First-principles data

compound & space group & functional & remark & result & expt. \\
\hline
InAl$_2$N$_3$ & Cmc2$_1$, No. 36 & HSE06 & - & calculated lowest direct bandgap 3.51 eV; calculated band gap with SOC 3.51 eV & - \\
dolomite-type MgSn(BO$_3$)$_2$ & - & HSE06 & - & calculated lowest direct bandgap 5.93 eV; calculated band gap with SOC 5.84 eV & - \\
Sn$_7$Nb$_{12}$O$_{44}$ & P$\bar{1}$, No. 2 & HSE06 & - & calculated lowest direct bandgap 4.23 eV & - \\
K$_3$Gd(BO$_3$)$_2$ & Pnma, No. 62 & HSE06 & - & calculated lowest direct bandgap 5.18 eV; calculated band gap with SOC 5.18 eV & - \\
NaAsS$_2$ & R$\bar{3}$, No. 148 & HSE06 & - & calculated lowest direct bandgap 3.35 eV; calculated band gap with SOC 3.28 eV; crystal density 2.65 g cm⁻³; signed distance to the hull of all other phases (positive above) 15 meV atom⁻¹ & NaAsS2 (P21/c): band gap = 2.23 eV; NaAsS2 (monoclinic, P21/c): density = 2.86 g/cm³ (directly measured density) \\
NaCrMo2O8 & C2/c & r²SCAN+U & - & calculated lowest direct bandgap 2.88 eV & - \\
NdInSbN & P6$_3$mc, No. 186 & HSE06 & 4f levels left out & calculated lowest direct bandgap 1.45 eV; calculated band gap with SOC 0.88 eV & - \\
HfSn3O8 & P2/c & HSE06 & - & calculated lowest direct bandgap 3.94 eV; calculated band gap with SOC 3.89 eV & - \\
Li$_2$Mo$_3$Se$_4$ & P$\bar{1}$, No. 2 & HSE06 & - & calculated lowest direct bandgap 2.07 eV; calculated band gap with SOC 1.92 eV & - \\
KBiSe$_2$ & C2/c, No. 15 & r²SCAN+rVV10 & - & calculated lowest direct bandgap 1.56 eV & KBiSe2 (alloy, Fm-3m): band gap = 0.84 eV (diffuse reflectance) \\
MgGa$_2$SiN$_4$ & I$\bar{4}$2m, No. 121 & HSE06 & - & calculated lowest direct bandgap 4.37 eV; calculated band gap with SOC 4.19 eV & - \\
Ca$_3$Au$_4$(BF$_4$)$_2$F$_{24}$ & P3, No. 143 & HSE06 & - & calculated lowest direct bandgap 4.23 eV & - \\
RbB4CN3 & Pccn & HSE06 & - & calculated lowest direct bandgap 2.43 eV; calculated band gap with SOC 1.89 eV & - \\
Ra$_3$(AsO$_4$)$_2$ & P$\bar{3}$m1, No. 164 & HSE06 & - & calculated lowest direct bandgap 5.81 eV; calculated band gap with SOC 5.71 eV & - \\
spinel CdSc$_2$Se$_4$ & - & HSE06 & - & calculated lowest direct bandgap 1.35 eV & - \\
RbTaTeO6 & P4122 & HSE06 & - & calculated lowest direct bandgap 3.94 eV; crystal density 6.00 g cm⁻³; signed distance to the hull of all other phases (positive above) -93 meV atom⁻¹ & - \\